Simulation summary

Hf2O8SnZr (Immm) by MACE-MPA-0 (machine-learned potential) → atomic volume 12.9 Å^3/atom
beta-gallium(II) sulfide (P63/mmc) by MACE-MPA-0+D3(BJ) (machine-learned potential) → atomic volume 22.1 Å^3/atom [measured: volume = 21.57 Å³/atom (diffraction)]
ReTe2 (rhenium ditelluride) (Pa-3) by PBEsol → atomic volume 22.9 Å^3/atom
η-Hf3N2 (R-3m) by PET-MAD-S 1.6 (machine-learned potential) → atomic volume 13.8 Å^3/atom
Nb2O8VW (Pmmm) by PBE → atomic volume 11.5 Å^3/atom
YSc5N6 (C2/m) by r2SCAN+rVV10 → atomic volume 11.9 Å^3/atom
wurtzite cadmium sulphide (P63mc) by PBEsol → atomic volume 24.8 Å^3/atom [measured: volume = 25.12 Å³/atom (diffraction)]
CGe4Si5 (Imm2) by PET-OMat-S (machine-learned potential) → atomic volume 19.0 Å^3/atom
GeSeSnTe (Cm) by MACE-MPA-0 (machine-learned potential) → atomic volume 28.6 Å^3/atom
δ′-NbN (P63/mmc) by PBEsol → atomic volume 10.4 Å^3/atom [measured: volume = 10.55 Å³/atom (diffraction)]
CdHgSe4Zn2 (Pm) by PBEsol → atomic volume 25.3 Å^3/atom
ordered Zr0.5Hf0.5N (P4/mmm) by PET-OMat-S (machine-learned potential) → atomic volume 11.9 Å^3/atom
AlGa3In2P6 (Pm) by PBE → atomic volume 22.6 Å^3/atom
alpha-lithium aluminum oxide by PBEsol → atomic volume 8.1 Å^3/atom [measured: LiAlO2 (P41212): volume = 10.43 Å³/atom (345 K, diffraction)]
AlB2InO6 (R-3) by AM05 → atomic volume 9.2 Å^3/atom
O7Sc2SiTi (Cm) by rigid-ion Morse (force field) → atomic volume 12.5 Å^3/atom